Computed values

We ran r²SCAN+U ΔSCF, scaled to measurement on Ba3SrSb2O9 in No. 176 and found that its predicted lowest Ce³⁺ 4f → 5d excitation energy is 3.25 eV.
When Ba2(C3O3N3)(OCN) in P-1 is calculated with PBEsol ΔSCF, scaled to measurement, the predicted lowest Ce³⁺ 4f → 5d excitation energy is 3.93 eV.